When titanium(III) nitride in Fm-3m (on the lattice of ZrN) is calculated with LDA, the density of states within about 0.2 eV of the Fermi level is 0.558 states/eV per atom and the mean Fermi velocity is 5.689 10⁵ m/s.

When TaVCN in P3m1 is calculated with PET-OMat-S (machine-learned potential), the lowest optical phonon at the zone centre (negative if imaginary) is 194.9 cm⁻¹.

When ordered Ta0.5Nb0.5N in P-6 is calculated with r2SCAN+rVV10+SOC, the density of states within about 0.4 eV of the Fermi level is 0.102 states/eV per atom.

When ordered Ta0.5Nb0.5W in F-43m is calculated with PET-OMAD-S (machine-learned potential), the longitudinal speed of sound in a polycrystal is 4.422 km/s, the transverse speed of sound in a polycrystal is 2.042 km/s and the elastic Debye temperature is 269.0 K.

When ordered Ta0.5Nb0.5C in P-6m2 (P-6m2 order with 25% unlike pairs) is calculated with LDA, the density of states within about 0.4 eV of the Fermi level is 0.761 states/eV per atom.

We ran PBEsol on CdHg4ZnS6 in Cm and found that its bulk modulus is 63 GPa.

We ran PBE on Nb2W2Mo in C2/m (-3% biaxial strain in the (001) plane, other dimensions held) and found that its density of states within about 0.2 eV of the Fermi level is 0.489 states/eV per atom.

We ran r2SCAN on Nb2Mo3 in C2/m (-1% uniaxial strain along [100]) and found that its volume is 16.4 Å³ per atom.

When Li2SnN2 in P-3m1 (+1% uniaxial strain along [0001]) is calculated with PET-OMat-S (machine-learned potential), the energy relative to the unstrained cell is 0.475 meV/atom and the uniaxial stress, positive in tension is 1.492 GPa.

We ran revTPSS on In2AlSbAs2 in Imm2 and found that its energy of formation is -0.18 eV per atom.

When K2NiTe2O6 in R-3m is calculated with PBE+U, the lattice constant a is 5.837 Å and the lattice constant c is 19.08 Å.

When ordered SnS0.5Se1.5 in P-3m1 (-0.5% biaxial strain in the (0001) plane) is calculated with LDA (remark: doubtful: the k-points may have missed a band edge, or a crossing of bands), the calculated band gap is 0.52 eV.

When monoclinic InSe in C2/m (+1.5% uniaxial strain along [010]) is calculated with PBE+D3(BJ), the longest distance from Se to its first shell of neighbours is 2.735 Å and the mean transverse strain is -0.613 %.

We ran PET-MAD-S 1.6+D3(BJ) (machine-learned potential) on CdHgCl4 in P-4m2 (remark: without LO-TO splitting) and found that its top optical phonon is 271 cm⁻¹.

When CdTi2SnO6 in R3 (+3.6% shear strain between [0001] and [11-20]) is calculated with LDA, the calculated smallest direct gap is 1.863 eV.

We ran PBE on Pb5SSe2Te2 in R3m (remark: doubtful) and found that its mean electron mass is 0.13 electron masses.

When Rb4Pd3Ni3S8 in C2 (+1% biaxial strain in the (001) plane) is calculated with r2SCAN, the volume is 24.0 Å³ per atom.

When zinc-blende copper monoiodide is calculated with HSE06, the calculated smallest direct gap is 2.659 eV. In experiments on it, the band gap is 2.95 eV.

We ran r2SCAN on BiSc2AlO6 in R3 and found that its volume is 12.0 Å³ per atom.

We ran PBEsol on LiFeF4 in I41/amd (remark: not the ground state) and found that its largest spin moment on one atom is 4.109 μB.

When PbSiCSn in P3m1 is calculated with PBEsol, the energy of formation is 0.63 eV per atom.

When Hf3VAlSi3 in Pm (+2.4% uniaxial strain along [010]) is calculated with PBEsol, the density of states within about 0.2 eV of the Fermi level is 0.343 states/eV per atom, the energy relative to the unstrained cell is 4.998 meV/atom and the uniaxial stress, positive in tension is 4.155 GPa.

When ordered Ga0.75In0.25N in P3m1 is calculated with GFN1-xTB (tight binding), the volume is 13.9 Å³ per atom.

When a 2D sheet of SnSSe (+1% biaxial strain in its plane) is calculated with PBEsol (remark: doubtful), the electron affinity is 5.44 eV.